tetragonal CdP2: calculated and measured properties

Highest zone-center phonon (calculated without LO-TO splitting): lab: 465.7 cm⁻¹ (single crystal, infrared reflectance) | calculated: PBEsol 463.7 cm⁻¹; r2SCAN 467 cm⁻¹
Lattice thermal conductivity at 300 K: lab: 15 W/(m K) (thermal conductivity, single crystal, 300 K) | calculated: r2SCAN 8.3 W/(m K); Boltzmann equation in r²SCAN+rVV10 8.03 W/(m K)
Lattice constant a: lab: 5.29 Å (tetragonal, ZnP2 type) | calculated: LDA 5.22 Å; r2SCAN 5.316 Å; PBEsol 5.273 Å; PBE+D3 5.274 Å; r²SCAN+D4 5.293 Å; PBE 5.36 Å; revPBE+D3 5.231 Å; RPBE 5.429 Å; PBE0 5.318 Å; HSE06 5.323 Å; r²SCAN+D3 5.284 Å; r²SCANh 5.309 Å; HSE06+D3 5.234 Å; revPBE 5.409 Å